Calculated properties

orthorhombic LuFeGe2 (space group Cmcm, No. 63)
functional: DFT-r2SCAN
lattice parameter a: 4.051 Å
unit-cell edge length b: 16.80 Å
unit-cell edge length c: 4.034 Å
crystal density: 9.097 g/cm^3
average nearest-neighbor distance: 2.468 Å
minimum distance from Lu to its nearest neighbors: 3.058 Å

V4N3 (space group I4/mmm)
functional: PET-MAD-S 1.6 (machine-learned potential)
V/N: 9.3 Å³/atom

BaCaRuInO6 (space group F-43m), on the lattice of BaCaRuAlO6
functional: rVV10
net magnetization: 0.30 Bohr magnetons per atom

triclinic C2H7N3O2 (space group P-1, No. 2)
functional: r2SCAN+D3(BJ)
remark: without LO-TO splitting
highest Γ-point phonon frequency: 3302 cm-1

tetragonal Sc2S2Te (space group I4/mmm, No. 139)
functional: r2SCAN+rVV10
orientationally averaged effective hole mass (harmonic average): 0.417 m₀

orthorhombic YIn2Ga2N5 (space group Immm, No. 71)
functional: DFT-r2SCAN
V/N: 11.8 Å³/atom

CmPt2 (space group Fd-3m), at 6 GPa
functional: DFT-HSE06
calculated band gap E_g: 0.00 eV

Cs2Al2Se3S (space group Pm)
functional: DFT-PBEsol
remark: doubtful
orientationally averaged effective hole mass (harmonic average): 2.287 m₀

rhombohedral W2GaC (space group R3m, No. 160), on the lattice of Nb2GaC
functional: DFT-PBEsol
elastic constant C13: 96.14 GPa
elastic constant C33: 243.2 GPa
elastic constant C44: 74.02 GPa
ν_H: 0.268
polycrystalline P-wave velocity: 4.281 km s⁻¹
transverse sound velocity v_t of the polycrystalline aggregate: 2.409 km s⁻¹

triclinic SbI3Cl8 (space group P-1, No. 2)
functional: DFT (LDA)
V/N: 28.5 Å³/atom
experimental value: volume 31.29 Å³/atom (diffraction)

tetragonal NbAu3Zn2 (space group P4/mmm, No. 123)
functional: DFT (LDA)
remark: doubtful: it includes the strain energy of another functional's geometry
enthalpy of formation: -0.22 eV atom⁻¹

cubic Sr6AlInO2 (space group Fm-3m, No. 225), -1.5% biaxial strain in the (001) plane
functional: DFT-r2SCAN
crystal density: 4.195 g/cm^3
average nearest-neighbor distance: 2.786 Å
minimum distance from O to its nearest neighbors: 2.556 Å
maximum distance from O to its first-shell neighbors: 2.649 Å
lattice strain perpendicular to the (001) planes: 2.096 %

orthorhombic Ba2ScBiPb2O9 (space group Cmmm, No. 65)
functional: DFT-PBEsol
enthalpy of formation: -1.92 eV atom⁻¹

rhombohedral Ga4AlInN6 (space group R3, No. 146), +2% biaxial strain in the (11-20) plane
functional: DFT-HSE06
lattice strain perpendicular to the (11-20) planes: -1.256 %

trigonal Cs2RuF6 (space group P-3m1, No. 164)
functional: CHGNet 0.3.0 (machine-learned potential)
V/N: 19.5 Å³/atom

tetragonal CuPt4Ni3 (space group I4/mmm, No. 139)
functional: DFT-r2SCAN
density of states within about 0.2 eV of the Fermi energy: 0.836 states/eV per atom
spin polarization ratio near the Fermi energy: -56.21 %
G_Hill: 91.86 GPa
Young's modulus (Voigt–Reuss–Hill average): 242.9 GPa
elastic constant C11: 327.1 GPa
elastic constant C12: 181.9 GPa

trigonal Ga5AlN2P4 (space group P3m1, No. 156)
functional: PET-MAD-S 1.6 (machine-learned potential)
enthalpy of formation: -0.38 eV atom⁻¹

cubic Ti3SnO (space group Pm-3m, No. 221)
functional: MS-B86bl
remark: doubtful
V/N: 15.0 Å³/atom

rhombohedral BiAlO3 (space group R3c), +2% biaxial strain in the (10-10) plane
functional: DFT-PBEsol
conduction-band effective mass: 0.38 m₀

rhombohedral TiSn2Se6 (space group R-3, No. 148), on the lattice of TiSn2S6
functional: PBEsol+DMFT
calculated band gap E_g: 0.00 eV

rhombohedral BiFeO3 (space group R3c, No. 161), -1% biaxial strain in the (11-20) plane
functional: DFT-HSE06
remark: doubtful
orientationally averaged effective hole mass (harmonic average): 1.720 m₀

tetragonal Rb2CaMgSb2 (space group P-4m2, No. 115)
functional: DFT-PBEsol
remark: doubtful
orientationally averaged effective hole mass (harmonic average): 0.815 m₀

rhombohedral CoNi (space group R-3m, No. 166)
functional: PBEsol+DMFT
highest long-lived on-site d-electron moment in the paramagnetic (PM) phase: 0.868 μ_B
largest equal-time local magnetic moment of any d shell: 1.635 μ_B
quasiparticle mass enhancement factor m*/m_b: 2.249

tetragonal ZnHgSi2P4 (space group I-4, No. 82)
functional: DFT-HSE06
calculated direct gap E_g,dir: 2.228 eV
orientationally averaged effective hole mass (harmonic average): 0.286 m₀